Calculated properties

Task: estimate the DFT (r2SCAN) result for the (010) face of MgNiIn (Pnma, orthorhombic) (slab thickness = 4.3 Å).
Answer: average nearest-neighbor distance ⟨d_NN⟩ 2.474 angstrom, z_max − z_min of the slab's atomic positions 2.498 angstrom and shortest interatomic distance d_min 2.327 angstrom

Task: estimate the DFT (r2SCAN) result for the Hf_Ti defect (site 1 of 3) in TaTi5C4Si2 (P-3m1, trigonal) (1 out of 20).
Answer: cell length a 3.090 angstrom, lattice constant c 17.80 angstrom, average bond length at the dopant site (3 nearest neighbors) 2.196 angstrom and volumetric strain based on volume per atom 0.877 %

Q: What does rVV10 give for ordered In3Se3.5S0.5 (C2/m, monoclinic) (closely spaced impurity pair)?
A: The density of states within about 0.4 eV of the Fermi energy is 0.207 states/eV per atom and the pair interaction energy E_int (negative values indicate attraction) is -0.005 eV.

Task: estimate the DFT (PBEsol) result for CePd2Al2 (Cmme, orthorhombic).
Answer: cell length a 5.994 angstrom, unit-cell parameter b 6.013 angstrom and lattice constant c 10.30 angstrom

Q: What does optPBE-vdW give for the (10-10) surface of CoPtCu4 (P-3m1) (9.0 Å film)?
A: The density of states within about 0.2 eV of the Fermi energy is 0.697 states/eV per atom, the spin polarisation of the electronic states near the Fermi level is -39.18 % and the maximum local spin moment is 1.608 μ_B.

Q: What does HISS give for Ba6Os2N6O (R-3, rhombohedral)?
A: The maximum local spin moment is 0.615 μ_B.

Q: What does DFT (PBEsol) give for the Hf_Ti defect in TiRu3RhAl3 (P4mm, tetragonal) (1 out of 4)?
A: The substitution energy is 0.3 eV.

Q: What does hybrid DFT (HSE06) give for the (010) face of ordered Mg0.5Cd0.5S (Pna21, orthorhombic) (slab thickness = 4.1 Å)?
A: The calculated E_gap is 3.9 eV.

Q: What does DD-RSH-CAM give for the Sc_W defect (site 1 of 2) in monoclinic WO3 (P21/c, monoclinic) (1 out of 8) (remark: doubtful)?
A: The calculated widest DOS gap near the Fermi level E_F is 1.896 eV and the net spin magnetic moment per cell is 3 μ_B.
In experiments on undoped WO3 (monoclinic, P21/c), the band gap is 2.61 eV (powder, UV-vis diffuse reflectance).

Task: estimate the PET-OMat-S (machine-learned potential) result for the Mo_Cd defect in chalcopyrite CdSnAs2 (I-42d, tetragonal) (1 out of 8).
Answer: substitution energy 2.0 eV

Q: What does DFT (r2SCAN) give for the (101) face of Y3Ni2Zn (P4/mmm, tetragonal) (slab thickness = 9.7 Å)?
A: The electron work function is 3.5 eV.

Q: What does DFT (PBEsol) give for NiRhAgCu3 (I4/mmm, tetragonal)?
A: The volume per atom is 13 Å³/atom.